Calculated properties

Formula; Symmetry; System; Theory; Result; measured
strontium yttrium iron nitride Sr3YFeN4; P2_1/m; -; r²SCAN; E_f -1.00 eV atom⁻¹; -
nickel selenide NiSe4; C2/c; -; r²SCAN+rVV10; calculated band-gap energy 0.00 eV; -
perovskite InCrO3; -; -; r²SCAN; total magnetic moment per atom 0.00 μB per atom; -
FeGa intermetallic; Pm-3m; u: 9.0, double counting: fixed, bands: r2scan, kelvin: 600; r²SCAN+DMFT at 600 K with U = 9 eV and a fixed double counting; magnetic-ion contribution to the states at the poorer edge of the DMFT gap (0 if there is no gap or a wide band sets it) 0.00 %; -
TiMo2Fe intermetallic; F-43m; -; r²SCAN; total magnetic moment per atom 0.00 μB per atom; -
magnesium scandium tantalum sulfide MgSc2TaS6; C2/m; -; r²SCAN+rVV10; volume per atom 20.2 Å³ per atom; -
manganese iron indium oxide MnFe3In2O9; Cmcm; -; r²SCAN+U+rVV10; "net magnetization after relaxing the spin orientations 0.21 T; resultant moment per magnetic site with spin orientations relaxed 0.75 Bohr magnetons"; -
LaBiZnO4; P4/nmm; -; r²SCAN+rVV10; total magnetic moment per atom 0.00 μB per atom; -
double perovskite Sr2MnMoO6; P2_1/c; -; r²SCAN+U; "site magnetic moment (max.) 4.16 Bohr magnetons; saturation magnetization 0.00 T; FM stabilisation energy against the most favourable competing order -14 meV per magnetic atom"; ordered moment = 4.17 μB (for Mn, 1.8 K, neutron powder diffraction)
strontium iron carbide SrFeC; P2_1/c; -; r²SCAN; bulk modulus B_0 64 GPa; -
indium nitride In2N; P4_2/nmc; -; r²SCAN; "crystal density 7.13 g/cm^3; formation energy ΔE_cp relative to the most competing phases 269 meV per atom; cohesive energy (E_coh) 2.99 eV atom⁻¹; DOS at E_F 0.23 per eV per atom"; -
Ag2CuPO4; P-1; -; r²SCAN+rVV10; volume per atom 12.9 Å³ per atom; -
potassium iron telluride K2FeTe2; Ibam; -; r²SCAN; volume per atom 35.1 Å³ per atom; -
Zr3Ta2Ga2Si; Cmcm; -; r²SCAN; volume per atom 18.4 Å³ per atom; -
TaW intermetallic; Fd-3m; -; r²SCAN; total magnetic moment per atom 0.00 μB per atom; -
Be10Si3O16; Pmn2_1; -; r²SCAN; total magnetic moment per atom 0.00 μB per atom; -
NiRh3Al4 intermetallic; I4/mmm; -; r²SCAN; total magnetic moment per atom 0.00 μB per atom; -
tungsten boride W4B; Cmcm; -; r²SCAN; "crystal density 17.80 g/cm^3; formation energy ΔE_cp relative to the most competing phases 138 meV per atom; cohesive energy (E_coh) 7.63 eV atom⁻¹; DOS at E_F 0.51 per eV per atom"; -
strontium oxide SrO2; C2/c; -; HSE06; "calculated minimum direct band gap 5.34 eV; calculated E_gap with SO coupling 5.18 eV"; -
silver chromium vanadium selenide Ag4Cr5V3Se16; P2/m; -; r²SCAN+rVV10; total magnetic moment per atom 0.64 μB per atom; -
ruthenium silver germanide Ru2AgGe; P1; -; r²SCAN; E_f -0.06 eV atom⁻¹; -
LaHf4Mo2; Immm; -; r²SCAN; volume per atom 22.5 Å³ per atom; -
Sc2SbS5; C2/m; -; r²SCAN+rVV10; total magnetic moment per atom 0.00 μB per atom; -
niobium bismuth antimonide Nb6BiSb; F4_132; -; HSE06; calculated band-gap energy 0.00 eV; -
ordered InAs0.8P0.2; I4/m; -; r²SCAN+rVV10; volume per atom 22.2 Å³ per atom; -
magnesium iron vanadium oxide MgFeVO4; Imma; -; r²SCAN+U; "crystal density 4.41 g/cm^3; formation energy ΔE_cp relative to the most competing phases -3 meV per atom"; -
Li5AsO; P2_1/m; -; r²SCAN+rVV10; "shear modulus 39 GPa; Young's modulus 91 GPa"; -
MnGeTe3; R-3; -; r²SCAN; "crystal density 5.70 g/cm^3; formation energy ΔE_cp relative to the most competing phases 2 meV per atom; cohesive energy (E_coh) 3.05 eV atom⁻¹; DOS at E_F 0.42 per eV per atom"; -
zirconium manganese silicide ZrMnSi2; Immm; -; r²SCAN; "site magnetic moment (max.) 2.45 Bohr magnetons; saturation magnetization 0.00 T; absolute spin polarisation at the Fermi level 0.00 %; FM stabilisation energy against the most favourable competing order -40 meV per magnetic atom"; -
titanium nickel germanide TiNi5Ge; Cm; -; r²SCAN; "crystal density 8.59 g/cm^3; formation energy ΔE_cp relative to the most competing phases 67 meV per atom; cohesive energy (E_coh) 4.87 eV atom⁻¹; DOS at E_F 0.70 per eV per atom"; -
SnVO3F; P21/c; -; r²SCAN+rVV10; "crystal density 5.70 g/cm^3; formation energy ΔE_cp relative to the most competing phases 27 meV per atom; cohesive energy (E_coh) 5.43 eV atom⁻¹"; -
manganese vanadium oxide MnVO4; Cm; -; r²SCAN+U; bulk modulus B_0 100 GPa; -